formula  symmetry  case  theory  remark  calculated band-gap energy [eV]  experiment
RbCl3  R-3m  -  evGW@r²SCAN  -  7.14  -
Nb4Ru5Pt intermetallic  C2/m  -  LDA  -  0.00  -
Li3NbO4  I-43m  -  MGGAC  -  4.77  -
MnCo8Pt2Pd intermetallic  Amm2  -  r2SCAN  -  0.00  -
magnesium cadmium sulfide (MgCd6S7)  R3m  under biaxial strain of +1.5% in the (0001) plane, other dimensions fixed  HSE06  -  2.29  -
Ru4Mo3 intermetallic  I4/mmm  -  r²SCAN-L  -  0.00  -
tantalum(V) nitride (Ta3N5)  Cmcm  -0.5% (100) biaxial strain  HSE06  -  2.19  -
vanadium rhenium silicide (V5Re6Si)  Cmmm  -  OFR2  -  0.00  -
Ga7AlTe2Se6  P3m1  +1% uniaxial deformation along [1-100]  r²SCAN+D3(BJ)  -  1.03  -
nickel tantalum chloride (NiTa2Cl12)  P-1  -1.2% uniaxial deformation along [100]  evGW0@r²SCAN  -  4.63  -
LiHTe  Pmc2_1  -  HSE06@PBE  -  2.70  -
Ge4SSe2Te  Pm  +4.5% shear strain between [010] and [100]  HSE06  -  0.88  -
cobalt nickel arsenide (CoNiAs)  F-43m  -  PBEsol  -  0.00  -
B1 zinc sulfide  -  -  HSE06  -  0.71  ZnS (sphalerite, F-43m): band gap 3.54 eV (298 K)
tin diselenide (SnSe2)  R-3m  -  HSE06+D3  doubtful: two programs disagree under rev-vdW-DF2  1.18  SnSe2 (phase not stated): band gap 1.0 eV (single crystal, indirect)
Cs2TeCl4Br2  I4/mmm  -  DD-RSH-CAM  -  4.27  -
Ga3AlP2As2  Fmm2  +0.5% (100) biaxial strain  r2SCAN  -  1.53  -
chalcopyrite copper aluminum disulfide  -  sheared by +6.75% between the [100] and [001] axes  sX-LDA  -  3.07  unstrained CuAlS2 (I-42d): band gap 3.46 eV
MgScIr4 intermetallic  F-43m  uniaxial strain ∥ [111]: +1%, transverse dimensions constant  HSE06  -  0.00  -
Sr4Hf3O10  I4/mmm  +1% biaxial strain in the (110) plane, other dimensions held  PBEsol  -  3.61  -
NiAgCu12Ge2  Imm2  -3.6% biaxial strain in the (001) plane  r2SCAN  -  0.00  -
Lu2S2Te  P-3m1  -  HSE06  -  2.18  -
Ga4NAs3  Cm  -  MS0  -  0.00  -
strontium ruthenium oxide (Sr3RuO6)  C2/m  -  PBEsol+DMFT  -  0.00  -
iridium tantalum oxide (IrTaO4)  P2/c  -  HSE06  -  1.93  -
GaAs5Se6Te3  P3m1  under biaxial strain of +3% in the (0001) plane, other dimensions fixed  evGW0@r²SCAN  -  0.64  -
CsRbBr2Cl4  R-3m  -  HSE06  -  3.82  -
C10H8N2  P2_1/c  +1% uniaxial deformation along [001]  HSE06+D3  -  4.22  -
BaGa2GeO6  R3  R3 configuration, 67% heteroatomic pairs  r2SCAN  -  3.94  -
C14H12N2S4  P-1  -  LMBJ  -  1.51  -
wurtzite mercury sulfide  -  -  HSEsol  -  0.36  HgS (P3121): band gap 2.1 eV (red form)
SrAu2GeO4  I222  -  PBEsol  doubtful  0.17  -